Cd4Zn2S3Te3 (space group P1, No. 1) | LDA | calculated occupied-unoccupied gap: 0.000 eV
Si2GeSn (space group R3m), neutral Si vacancy (next to 4 Ge), 32-atom cell, from the pure elements | PET-OMat-S (machine-learned potential) | formation energy E_f: 2.24 eV
Ag2HgSiS4 (space group I-42m, No. 121) | HSE06 | calculated E_gap: 1.44 eV
ScAlGe(100) surface (space group P4/nmm, No. 129), 15.4 Å thick film | HISS | vacuum work function: 4.02 eV
stishovite (silicon dioxide) (space group P42/mnm, No. 136) | WC | calculated E_gap: 5.43 eV; vs measured: optical gap 8.75 eV (single crystal, 290 K, optical absorption threshold)
TiTaZnC(11-20) surface (space group R3m, No. 160), 4.6 Å thick film | r2SCAN | calculated E_gap: 0.00 eV
Hg2ZnCd3S2Se4 (space group P1) | Stillinger-Weber (force field) | G_H: 28.86 GPa | E_Hill: 74.38 GPa | frequency of the highest optical mode at Γ in the computed cell: 400.4 cm⁻¹ | excess enthalpy over a mechanical mixture of Cm HgZn2SSe2 and Cm HgCd2SSe2: 4.739 meV atom⁻¹ | Poisson's ratio (Voigt–Reuss–Hill average): 0.289 | aggregate compressional wave velocity V_P: 3.924 km/s
PdTl2Cl6 (space group Fm-3m), (110) surface, 13.7 Å film | HSE06 | ionization potential: 8.02 eV
YVO4 (space group I41/amd), Pd substituting for Y, 1 in 8 | HSE06 | calculated largest eigenvalue gap in the neighborhood of the Fermi level: 2.712 eV | calculated occupied-unoccupied gap: 2.712 eV | net μ_spin per cell: 1 Bohr magnetons | maximum local spin moment: 0.597 Bohr magnetons; vs measured: undoped YVO4 (I41/amd): band gap 3.8 eV
Sc5GeS5 (space group C2/m, No. 12), S-site Cl (site 2 of 3), site fraction 1/20 | r2SCAN | DOS within ~0.4 eV of E_F: 0.250 states/eV per atom
SrAg2Al2 (space group Cmme, No. 67) | r2SCAN | cell length a: 6.293 Å | lattice parameter b: 6.324 Å | unit-cell edge length c: 11.04 Å
CsCaAt3 (space group P63/mmc, No. 194), Cs-site Ba, site fraction 1/6 | r2SCAN+rVV10 (remark: doubtful: the moment doesn't fit the electron count, so bands are partly filled on this k-mesh) | net μ_spin per cell: 0.750 Bohr magnetons | maximum local spin moment: 0.337 Bohr magnetons
CaZnAsH(11-20) surface (space group R-3m, No. 166), 10.2 Å thick film | LDA | conduction band minimum below the vacuum level: 3.32 eV
BeCd2SeTe2 (space group I-4m2), (100) surface, 8.5 Å film | MS0 | calculated minimum direct band gap: 1.698 eV
Ba2OFAt (space group C2/m, No. 12), Ba-site La (5-fold site), site fraction 1/12 | r2SCAN+rVV10 (remark: doubtful: the result may have an error that comes from the set-up or the analysis) | maximum local spin moment: 0.057 Bohr magnetons
wurtz-kesterite Ag2FeSiS4, neutral Ag self-interstitial, 32 atoms per supercell | HSE06 | net μ_spin per cell: 15 Bohr magnetons | maximum local spin moment: 3.393 Bohr magnetons
In2SeS (space group Pmn21) | rVV10 | lowest optical phonon frequency at Γ (imaginary shown as negative): 19.34 cm⁻¹
TaV2W3(101) surface (space group P4/mmm, No. 123), 11.8 Å thick film | r2SCAN-L | DOS within ~0.2 eV of E_F: 0.870 states/eV per atom
Sc4Ru3Ga (space group R-3m) | SevenNet-l3i5 (machine-learned potential) | incompressibility: 130 GPa
In2STe2 (space group Imm2) | PBEsol | ΔH_f: -0.34 eV per atom
ScSeS (space group P21, No. 4) | MACE-MPA-0 (machine-learned potential) | cell volume per atom: 21.1 Å^3/atom
CuGaOS(001) surface (space group P21/c, No. 14), 14.7 Å thick film | LDA (remark: doubtful: it includes the strain energy of another functional's geometry) | E_surf: 0.81 J/m²
Ag2SnSeTe2 (space group Cmc21) | HISS+SOC | m_e*: 0.10 m₀
NbCo4Al (space group F-43m, No. 216) | LDA | DOS within ~0.4 eV of E_F: 1.188 states/eV per atom | maximum local spin moment: 0.000 Bohr magnetons